DFT results

compound, symmetry, case, method, remark, result, experimental value
ScCuGa3, "I4mm, no. 107", hydrogen interstitial, r2SCAN, -, binding energy of an extra hydrogen atom to the host lattice -0.61 eV; volume change on inserting one H atom 3.7 Å^3; ΔM_tot of the cell on adding one H atom 0.00 μB, -
Pt5AuSn2(102) surface, "I4mm, no. 107", -, r2SCAN, -, γ_surf 1.11 J/m2, -
Sr3SiO5, "P4/ncc, no. 130", -, r2SCAN, -, E_form -3.22 eV atom⁻¹, -
AcPdP, "Immm, no. 71", -, r2SCAN, -, volumetric mass density 8.76 g/cm^3; cohesive energy 4.88 eV atom⁻¹; density of states at the Fermi level 0.266 per eV per atom, -
"Al-doped 4H-SiC (N_Al = 10^19.5 cm⁻³, T_growth = 1850 °C, anion share = 1)", -, -, HSE06 defect energies in mass action, "in holes, at the solubility limit", log10 of the doping limit per cubic centimeter 18.75, -
RhPdCuSn, "I-4m2, no. 119", -, r2SCAN, -, theoretical E_gap 0.00 eV, -
anion-first Al4AsSb3/InSb interface with InSb under −1% strain, -, -, PBEsol, -, abs(ε_barrier) 6.90 %, -
CuXeI, "P4/nmm, no. 129", -, r²SCAN+D4, -, theoretical direct band gap 2.71 eV, -
SiCl4 at 450 °C, -, -, "PySCF (B3LYP, small basis)", -, TS energy on the oxide surface 0.84 eV; surface reaction energy on oxide -0.35 eV; log₁₀ of the selectivity S for oxide -1.55, -
ZrPtSi, "F-43m, no. 216", -, r2SCAN, -, mean atomic volume 19.0 Å³/atom, "ZrPtSi (Pnma): volume 16.17 Å³/atom (295 K, diffraction)"
"P/S co-doped ZnTe (P: 10^17.5 cm⁻³, S: 10^17.5 cm⁻³, growth temperature: 500 °C, anion share: 0.5)", -, -, HSE (33% exact exchange) defect energies in mass action, an upper limit, log10 of the compensating charge concentration in cm⁻³ 12, -
antiperovskite Sc3InB(110) surface, -, -, r²SCAN+rVV10, -, WF 2.95 eV, -
CsY2Te3(01-12) surface, "P-3m1, no. 164", -, PBE, -, γ_surf 0.25 J/m2, -
cubic Zr2C, Fd-3m, -, r2SCAN, -, E_form -0.74 eV atom⁻¹, -
"TiN: the TiN(001) surface with 1 Cl and 2 O added, and 1 N removed, structure d55cfc", -, -, r2SCAN, -, energy relative to the starting structure -6.47 eV, -
cubic BaSi2, -, -, PBE, -, volumetric mass density 4.18 g/cm^3; energy relative to the most stable decomposition products 7 meV per atom; cohesive energy 4.04 eV atom⁻¹; density of states at the Fermi level 0.05 per eV per atom, "BaSi2 (orthorhombic BaSi2 type, Pnma): density 3.54 g/cm³"